DFT results

With RPBE, we obtain for cuprous chromite in #12 a calculated electronic band gap of 1.38 eV. Measurements on CuCrO2 (R-3m) find a band gap of 3.2 eV.
With GGA-PBEsol, we obtain for palladium metaarsenate in #162 a ΔE_f of -0.87 eV atom⁻¹.
Calculations on ordered Ga0.25Al0.75N in #156 with PET-MAD-S 1.6 (machine-learned potential) yield a mean atomic volume of 10.7 Å³/atom.
With GGA-PBEsol, we obtain for delafossite CuAlO2 in R-3m (-0.8% biaxial strain in the (0001) plane) a static relative permittivity of 9.5. Experimentally, unstrained CuAlO2 (R-3m) has a static permittivity of 9.3 (single crystal, in the basal plane, infrared reflectance and fringe fit).
With PW91, we obtain for LiAsO3 in R-3c a calculated smallest valence-to-conduction band gap at the same k-point of 2.537 eV.
With SCAN, we obtain for lead scandium tantalate in #123 (remark: doubtful: it includes the strain energy of another functional's geometry) a ΔE_f of -2.58 eV atom⁻¹.
Calculations on H2CdO2 in Cm with LDA yield a bulk modulus K of 93 GPa. When H2CdO2 (P-3m1) is measured, the bulk modulus is 37.6 GPa (powder, 300 K, X-ray diffraction in a diamond anvil cell).
With WC, we obtain for antifluorite lithium selenide in #225 a calculated electronic band gap of 2.83 eV.
With PBEsol+D3, we obtain for BeCaO4 in #14 an average electron effective mass of 1.38 m_e.
With GGA-PBEsol, we obtain for Na4SnO4 in P-1 a mean atomic volume of 15.0 Å³/atom. Experiment gives it a volume of 15.05 Å³/atom (293 K, diffraction).
Calculations on orthorhombic distrontium silicide (+0.75% isotropic strain within the (010) plane) with PBE+D3(BJ) yield a calculated smallest valence-to-conduction band gap at the same k-point of 0.326 eV.
Calculations on NbSi8Ti2Zr in #6 with PET-OMAD-S (machine-learned potential) yield a polycrystalline shear modulus in the Voigt-Reuss-Hill approximation of 93.47 GPa, a polycrystalline Young's modulus (Hill) of 228.2 GPa, a Poisson's ratio ν_H in the Hill approximation of 0.221, a longitudinal sound velocity v_l (polycrystalline) of 7.406 km s⁻¹, a speed of sound (shear waves, polycrystal) of 4.434 km s⁻¹ and an elastic Debye temperature θ_D of 596.5 K.